Computed values

Calculations on Mg2SiO4 (Fd-3m) (+0.8% axial strain in the [001] direction) with PBEsol yield an energy difference ΔE with respect to the unstrained lattice of 0.446 meV/atom and an applied uniaxial stress (σ > 0 for tension) of 2.113 GPa.
With PBE, we obtain for hcp Cd (+0.8% axial strain in the [0001] direction) a volume per atom of 23.0 Å3/atom. Experiment gives unstrained Cd (P63/mmc) a volume of 21.59 Å³/atom (diffraction).
Calculations on cubic diamond (C) (-0.8% axial strain in the [001] direction) with GLLB-SC yield a theoretical direct gap Eg,dir of 6.815 eV. When unstrained C (diamond, Fd-3m) is measured, the smallest direct gap is 7.02 eV (single crystal, 295 K, type IIb, optical).
Calculations on NaLi7Se4 (P-43m) with PBEsol yield an isotropic aggregate VP of 4.692 km s⁻¹, a polycrystalline transverse sound velocity of 2.782 km s⁻¹ and a θD from the mean sound velocity of 345.7 K.